Crystal; Symmetry; Method; Remark; Formation energy from the elements [eV atom⁻¹]; experiment
HfTiScN; P3̄m1; PET-MAD-S 1.6 (machine-learned potential); -; -1.0; -
CuMnWReTa₄; Pmm2; PET-OMat-S (machine-learned potential); -; -0.1; -
Fe₂Li₂Sr₃O₅Se₂; I4/mmm; LDA; doubtful: it includes the strain energy of another functional's geometry; -2.2; -
CaAsP; Pna2₁; GGA-PBEsol; -; -0.6; -
Bi₂Cu₂YTe₂O₄; I4/mmm; SevenNet-l3i5 (machine-learned potential); doubtful: it includes the strain energy of another functional's geometry; -1.4; -
Nb₃HfSi₂Ge₂; Pm; rev-vdW-DF2; -; -0.5; -
VMg₂PN₄; Fmm2; MACE-MPA-0 (machine-learned potential); -; -0.8; -
NbSc₂NaO₆; R3; HSE; -; -3.2; -
Ni8AuAgSn2; P3m1; TM; doubtful: it includes the strain energy of another functional's geometry; 0.0; -
ZrTe₂ (zirconium ditelluride); Pa3̄; MACE-MPA-0 (machine-learned potential); doubtful: it includes the strain energy of another functional's geometry; -0.6; ZrTe2 (P-3m1): formation enthalpy -294.1 kJ/mol (powder, 298.15 K, fluorine combustion calorimetry)
Ni₆PdPtSi₄; Pm; r²SCAN; -; -0.5; -
NiCo₂Si₂; R3m; HSE; doubtful: it includes the strain energy of another functional's geometry; -0.2; -
CdAsP; R3m; HSE; doubtful: it includes the strain energy of another functional's geometry; 0.2; -
Ni₂Pt₃Fe; Cmmm; LDA; doubtful: it includes the strain energy of another functional's geometry; -0.1; -
Mg₆Ba₂Si₂Ge; Cm; r²SCAN-L; doubtful: it includes the strain energy of another functional's geometry; -0.3; -
Ga₄Ag₃Pt; R3; r²SCAN; -; -0.1; -